DFT results

With vdW-DF-cx, we obtain for STa$_{6}$Te$_{3}$ in Amm2, no. 38 a calculated electronic band gap of 0.00 eV.
With HSE06, we obtain for InGa3VSb5 in R3m (remark: doubtful: the smearing may have much effect on the result) a calculated electronic band gap of 0.00 eV.
With HSE12s, we obtain for Pd$_{5}$Sn in C2/m, no. 12 a calculated electronic band gap of 0.00 eV.
With SCAN, we obtain for δ-GaSe in P63mc (+2% uniaxial strain along [11-20], other dimensions held) a calculated electronic band gap of 1.15 eV. Experiment gives GaSe (P63mc) a band gap of 3.5 eV (film, 1 layer, 77 K, scanning tunnelling spectroscopy).
Calculations on TaVCN in Imm2 with HSE06 yield a calculated electronic band gap of 0.00 eV.
With B3LYP, we obtain for As$_{2}$CsCu$_{3}$K$_{2}$ in R$\bar{3}$m, no. 166 (at 8 GPa) a calculated electronic band gap of 2.09 eV.
With MS-B86bl, we obtain for Cd$_{2}$Te$_{7}$Zn$_{5}$ in R3m, no. 160 a calculated electronic band gap of 1.03 eV.
Calculations on O$_{2}$SeY$_{2}$ in P$\bar{3}$m1, no. 164 (+3.6% biaxial strain in the (0001) plane, other dimensions held) with DD-RSH-CAM yield a calculated electronic band gap of 3.77 eV.
Calculations on As$_{2}$HfPtSr in I$\bar{4}$m2, no. 119 with PBEsol+SOC yield a calculated electronic band gap of 0.00 eV.
With LDA, we obtain for orthorhombic PdSi (-3.6% uniaxial strain along [001], other dimensions held) a calculated electronic band gap of 0.00 eV. Measurements on unstrained PdSi (B31, Pnma) find a band gap of 0 eV (a metal, no gap).
Calculations on Hg$_{2}$SnTe$_{5}$Zn$_{2}$ in R3m, no. 160 with PBE0-1/3 yield a calculated electronic band gap of 1.77 eV.
With HSE06, we obtain for AgBr$_{3}$ClRb$_{2}$ in Amm2, no. 38 a calculated electronic band gap of 0.00 eV.
Calculations on cubic Na$_{2}$S with AM05 yield a calculated electronic band gap of 2.54 eV.
Calculations on Cu$_{2}$S$_{4}$SiZn in Pc, no. 7 (+1.5% biaxial strain in the (001) plane) with HSE06 yield a calculated electronic band gap of 2.96 eV. Experiment gives unstrained Cu2S4SiZn (orthorhombic, wurtzite-derived, Pmn21) a band gap of 2.94 eV.
With HSE06, we obtain for AgSbSn in F$\bar{4}$3m, no. 216 (+1.5% uniaxial strain along [001]) a calculated electronic band gap of 0.00 eV.
With HSE06, we obtain for BeZnS2 in P-4m2 (-1.5% uniaxial strain along [001]) a calculated electronic band gap of 4.16 eV.